Crystal & Symmetry & Case & Theory & Remark & Result & measured \\
\hline
tetragonal ZnNiRhHf(100) & I-4m2 & 6.0 Å thick layer & r²SCAN+rVV10 & - & WF 4.25 eV & - \\
monoclinic MnZnAc2O6 & C2/m & neutral Mn_Ac defect, simulation box of 30 atoms & r²SCAN+rVV10 & - & total spin magnetic moment of the cell 13 μ_B; largest local spin magnetic moment μ_spin 3.472 μ_B & - \\
Sc10Ag8SnSi & I4/mmm & - & r²SCAN & - & density 6.054 g/cm^3; mean nearest-neighbor separation 2.953 angstrom; cell parameter a 4.845 angstrom; c-axis length 34.10 angstrom; average distance from Si to its 8 nearest neighbors 2.973 angstrom; average distance from Sn to its 8 nearest neighbors 2.973 angstrom & - \\
hexagonal CuKS & P63/mmc & neutral V_K defect, simulation box of 24 atoms & HSE & - & calculated largest spacing between adjacent energy levels near the Fermi level 1.560 eV; calculated E_gap (HOMO-LUMO) 0.000 eV; largest local spin magnetic moment μ_spin 0.066 μ_B & - \\
hexagonal BiSnPt2(11-20) & P-6m2 & 4.2 Å thick layer & GGA-PBEsol & doubtful & WF 4.10 eV & - \\
V2Pt3Se5Te5 & P1 & - & PBEsol+DMFT & - & maximum long-time d-shell magnetic moment in the paramagnetic phase 1.393 μ_B; maximum instantaneous local moment of a d shell 2.162 μ_B & - \\
CrMnSb2O8 & Cmmm & (010) surface, 9.9 Å film & GGA-PBEsol & not the ground state & density of states within about 0.2 eV of the Fermi energy 0.099 states/eV per atom; spin polarization near the Fermi level 43.77 %; largest local spin magnetic moment μ_spin 3.331 μ_B & - \\
tetragonal Ga2Ni5Sb & I4/mmm & - & rev-vdW-DF2 & doubtful: the average over energy may be far from the value at the Fermi level itself, and can even change the other way & density of states within about 0.2 eV of the Fermi energy 0.539 states/eV per atom & - \\
HfCuGe2 & P4/nmm & (100) surface, 7.5 Å film & vdW-DF-cx & - & calculated E_gap 0.00 eV & bulk HfCuGe2 (P4/nmm): band gap 0 eV (a metal, no gap) \\
orthorhombic Ni8Pd6PtFe & Cmmm & - & r²SCAN & - & calculated E_gap 0.00 eV & - \\
reidite (ZrSiO4) & I41/a & Cu_Si defect, sublattice concentration 1/4 & GGA-PBEsol & - & total spin magnetic moment of the cell 1 μ_B; largest local spin magnetic moment μ_spin 0.293 μ_B & - \\
MgZn2N2 & P-3m1 & (11-20) surface, 5.0 Å film & r²SCAN & - & mean nearest-neighbor separation 2.036 angstrom; vertical distance between the film's topmost and bottommost nuclei 3.387 angstrom; minimum distance between any two atoms 1.958 angstrom & - \\
orthorhombic Sc7As2Te2 & Imm2 & - & r²SCAN+SOC & doubtful: the average over energy may be far from the value at the Fermi level itself, and can even change the other way & density of states within about 0.4 eV of the Fermi energy 0.864 states/eV per atom & - \\
AlTa2C MAX phase & - & Si_Al defect, sublattice concentration 1/8 & HSE & doubtful & substitution energy E_sub 0.44 eV & - \\
A15 Nb3Te & - & Mn_Nb defect, sublattice concentration 1/24 & GGA-PBEsol & - & substitution energy E_sub 1.18 eV & - \\
hexagonal SnNiY(10-10) & P-62m & 6.2 Å thick layer & r²SCAN+rVV10 & - & density of states within about 0.2 eV of the Fermi energy 0.730 states/eV per atom & - \\